First-principles data

When monoclinic CsTlAl₂O₄ (C2) is calculated with DFT (r2SCAN), the net magnetization is 0.0 μB per atom.
We ran DFT (r2SCAN) on monoclinic Mn₂SiN₃ (Cc) and found that its net magnetization is 0.0 μB per atom.
When Na2S (P-62m) is calculated with r²SCAN+rVV10, the net magnetization is 0.0 μB per atom.
We ran DFT-PBE on trigonal RuPd₂ (P3̄m1) and found that its net magnetization is 0.0 μB per atom.
We ran DFT (r2SCAN) on tetragonal Cs₂Au₂Sn (I4̄2d) and found that its net magnetization is 0.0 μB per atom.
When M-yttrium niobate is calculated with DFT-PBEsol, the net magnetization is 0.0 μB per atom.
When SiO2 (P63/mmc) is calculated with DFT (r2SCAN), the net magnetization is 0.0 μB per atom.
When Bi3O4Cl (P4/mmm) is calculated with r²SCAN+rVV10, the net magnetization is 0.0 μB per atom.
We ran r²SCAN+rVV10 on tetragonal CsRa₂Br₅ (I4/mcm) and found that its net magnetization is 0.0 μB per atom.
We ran DFT (r2SCAN) on orthorhombic Zr₂Nb₃Si₄ (Pnma) and found that its net magnetization is 0.0 μB per atom.
When RhO(OH) (P212121) is calculated with DFT (r2SCAN), the net magnetization is 0.0 μB per atom.
When orthorhombic Ba₆FeO₇ (Immm) is calculated with r²SCAN+U, the net magnetization is 0.0 μB per atom.
When rhombohedral K₂BaSnI₆ (R3) is calculated with DFT (r2SCAN), the net magnetization is 0.0 μB per atom.
We ran DFT (r2SCAN) on monoclinic NaOs₂Cl₆ (C2/m) and found that its net magnetization is 0.0 μB per atom.
We ran DFT (r2SCAN) on orthorhombic La₃NSe₃ (Pnma) and found that its net magnetization is 0.0 μB per atom.
When monoclinic NaNbV₂O₈ (C2/m) is calculated with r²SCAN+rVV10, the net magnetization is 0.0 μB per atom.
We ran DFT (r2SCAN) on tetragonal La₂MgO₄ (I4/mmm) and found that its net magnetization is 0.0 μB per atom.
We ran DFT (r2SCAN) on cubic CsRbTc₂Br₆ (Fm3̄m) and found that its net magnetization is 0.0 μB per atom.
We ran DFT-PBE on cubic LaTa₂ (Fd3̄m) and found that its net magnetization is 0.0 μB per atom.
We ran DFT (LDA) on cubic NbVCo₄ (F4̄3m) and found that its net magnetization is 0.0 μB per atom.
We ran HSE06+D3 on HfGeS3 (P21/m) and found that its net magnetization is 0.0 μB per atom.
We ran r²SCAN+D4 on rhombohedral cadmium phosphorus triselenide (R3̄) and found that its net magnetization is 0.0 μB per atom.
We ran DFT-PBE on orthorhombic LiLaO₂ (Pnma) and found that its net magnetization is 0.0 μB per atom.
We ran r²SCAN+rVV10 on cubic Rb₆OI₂ (Fm3̄m) and found that its net magnetization is 0.0 μB per atom.
When hexagonal sodium diselenide (P6₃/mmc) is calculated with HSEsol, the net magnetization is 0.0 μB per atom.
When monoclinic vanadium phosphorus triselenide (C2/m) is calculated with r²SCAN+rVV10, the net magnetization is 0.0 μB per atom.
We ran DFT-PBE on orthorhombic Gd₃Ni₂ (Cmcm) and found that its net magnetization is 0.0 μB per atom. Experiment gives Gd3Ni2 (C2/m) a net moment of 4.2 μB/atom (at 5 K, by magnetisation, on a polycrystal).
When Rb2CuAgC4 (P-3m1) is calculated with hybrid DFT (HSE06), the net magnetization is 0.0 μB per atom.
When CsHg2AlF6 (Pmmm) is calculated with DFT (r2SCAN), the net magnetization is 0.0 μB per atom.
We ran r²SCAN+rVV10 on orthorhombic Na₅Mg₂Mn₅O₁₄ (Cmcm) (remark: the magnetic order is undecided) and found that its net magnetization is 0.0 μB per atom.
When BaSrSi2O6 (C2/c) is calculated with DFT (r2SCAN), the net magnetization is 0.0 μB per atom.
We ran r²SCAN+rVV10 on monoclinic RaS·8H₂O (P2) and found that its net magnetization is 0.0 μB per atom.